First-principles data

compound  symmetry  case  theory  remark  result  expt.
B$_3$N$_2$As  P3m1  B$_{\mathrm{As}}^{0}$ defect (site 2 of 2), 48-atom cell  TM  -  mean density of states in a window of roughly ±0.4 eV centred on E$_F$ 0.058 states/eV per atom  -
Mg2LaZn2Sn2  R-3m  (11-20) surface, 11.7 Å film  hybrid DFT (HSE06)  -  electron work function 3.74 eV  -
yttrium dicarbide  C2/m  -  DFT (r2SCAN)  -  lattice parameter along the a axis 5.168 Å; lattice parameter b 5.081 Å; c-axis length 6.132 Å  -
ordered Ta$_{0.5}$Nb$_{0.5}$Mo  P4/mmm  -  TM  -  mean density of states in a window of roughly ±0.4 eV centred on E$_F$ 0.719 states/eV per atom  -
WTi2SiC4  P3m1  (11-20) surface, 8.1 Å film  hybrid DFT (HSE06)  doubtful: this k-mesh is coarse for a metal  electron work function 3.91 eV  -
Ta5VN10  Amm2  -  DFT (r2SCAN)  -  average distance between V and its 6 nearest neighbours 2.003 Å  -
Hf$_2$TiNbSi$_8$  Pm  Hf$_{\mathrm{Si}}^{0}$ defect (site 1 of 8), 24-atom cell, from the pure elements  PET-OMat-S (machine-learned potential)  -  defect formation energy 1.40 eV  -
HfTa3Nb2N6  P3m1  neutral Nb vacancy (site 2 of 2), 48-atom cell  BEEF-vdW  -  mean density of states in a window of roughly ±0.4 eV centred on E$_F$ 0.283 states/eV per atom  -
SrZnF$_4$  C2/c  K$_{\mathrm{Sr}}$ defect, 1 in 4  MACE-MPA-0 (machine-learned potential)  -  substitutional energy 5.57 eV  -
MgLa$_2$YN  P4/mmm  V$_{\mathrm{Mg}}^{0}$ defect, 30-atom cell  DFT (r2SCAN)  -  mean density of states in a window of roughly ±0.4 eV centred on E$_F$ 0.835 states/eV per atom  -
Sc$_3$Al$_3$SiN$_5$  Cm  middle pair  hybrid DFT (HSE06)  doubtful: it includes the strain energy of another functional's geometry  E$_{int}$ of the pair (< 0 for attraction) -4.088 eV  -
ordered Ta$_{0.75}$Nb$_{0.25}$Mo  P4/mmm  Zr$_{\mathrm{Ta}}$ defect (site 3 of 3), 1 in 12  r2SCAN+SOC  -  substitutional energy 0.72 eV  -
Fe2Co2PtNi3  Pmm2  -  DFT (r2SCAN)  -  mean density of states in a window of roughly ±0.4 eV centred on E$_F$ 0.602 states/eV per atom; spin polarization around the Fermi energy -56.59 %; max. atomic spin moment m$_s$ 3.250 Bohr magnetons  -
RhPt$_3$In (001)  Cmcm  3.9 Å film  DFT (r2SCAN)  -  electron work function 5.10 eV  -
PuRu$_2$Si$_2$  I4/mmm  -  DFT (LDA)  -  mean density of states in a window of roughly ±0.4 eV centred on E$_F$ 1.780 states/eV per atom; spin polarization around the Fermi energy 69.37 %; max. atomic spin moment m$_s$ 4.796 Bohr magnetons  -
Sr$_2$NiPoO$_6$  C2/m  V$_{\mathrm{Sr}}^{0}$ defect, 30-atom cell  DFT (r2SCAN)  -  calculated energy separation between the highest filled and lowest empty states 0.000 eV  -
TbTlSe$_2$  R$\bar{3}$m  -  DFT (r2SCAN)  -  total magnetic moment per atom 1.50 μB/atom  -
rocksalt strontium sulphide  Fm$\bar{3}$m  -  RS-DDH  -  calculated bandgap 4.07 eV  band gap 4.32 eV (an indirect gap, at an unstated temperature)
Y$_2$NiZn  Fm$\bar{3}$m  Cu$_{\mathrm{Ni}}$ defect, 12.5% Cu  DFT (r2SCAN)  -  mean density of states in a window of roughly ±0.4 eV centred on E$_F$ 0.647 states/eV per atom  -
Pd8Ag5Au  C2/m  -  DFT (PBEsol)  -  volume per atom 15.4 Å^3/atom  -
Ge4S2SeTe  R3m  (11-20) surface, 3.9 Å film  HSEsol  -  CBM depth below vacuum 3.77 eV  -
Y$_2$Pd$_5$Cu$_5$  Pmmm  Sr$_{\mathrm{Y}}$ defect (18-fold site), 1 in 4  DFT (r2SCAN)  -  mean density of states in a window of roughly ±0.4 eV centred on E$_F$ 0.301 states/eV per atom  -
2H epsilon-gallium(II) selenide  -  Li$_{\mathrm{Se}}$ defect (site 1 of 2), 1 in 16  DSH  -  calculated largest energy gap near the Fermi level 0.447 eV; calculated energy separation between the highest filled and lowest empty states 0.000 eV  undoped GaSe (layered bulk, P-6m2): band gap 2.1 eV (photoluminescence)
RuCo$_3$Cu (11$\bar{2}$0)  R3m  7.6 Å film  DFT (PBEsol)  -  calculated bandgap 0.00 eV  -
TiPdGe  P$\bar{6}$m2  -  hybrid DFT (HSE06)  -  calculated bandgap 0.00 eV  -
monoclinic cobalt nickel gold nitride CoNi2AuN  P2/m  carbon dopant on a nitrogen site (C(N)), 1 of 6 replaced  DFT (PBEsol)  -  mean density of states in a window of roughly ±0.4 eV centred on E$_F$ 1.143 states/eV per atom; spin polarization around the Fermi energy -39.41 %; total magnetic moment per cell 10.63 Bohr magnetons; max. atomic spin moment m$_s$ 1.272 Bohr magnetons  -
Ta2WMoO11  R3m  sheet, 2 layers  HISS  -  calculated bandgap 4.88 eV  -
U2CrN3  Immm  S substituting for N (next to 2 Cr), 16.7% S  TASK  -  mean density of states in a window of roughly ±0.4 eV centred on E$_F$ 1.009 states/eV per atom; spin polarization around the Fermi energy 71.17 %; total magnetic moment per cell 14.27 Bohr magnetons; max. atomic spin moment m$_s$ 2.746 Bohr magnetons  -
CoNi$_3$Cu$_2$  P3m1  -  HISS  doubtful: the cells may be in different spin or electronic states, so their differences needn't come from the stated change  total magnetic moment per atom 0.79 μB/atom  -
Ni$_7$Zn$_3$ (110)  C2/m  10.3 Å film  HSE12s  -  mean density of states in a window of roughly ±0.2 eV centred on E$_F$ 0.229 states/eV per atom; spin polarization around the Fermi energy 15.63 %; max. atomic spin moment m$_s$ 1.020 Bohr magnetons  -
Tl$_2$ReCl$_2$Br$_4$ (110)  C2/m  5.7 Å film  hybrid DFT (HSE06)  not the ground state  surface energy 0.03 J m⁻²  -
Hf$_3$Zr$_2$CN$_4$ (110)  I4mm  6.8 Å film  DFT (r2SCAN)  -  electron work function 2.33 eV  -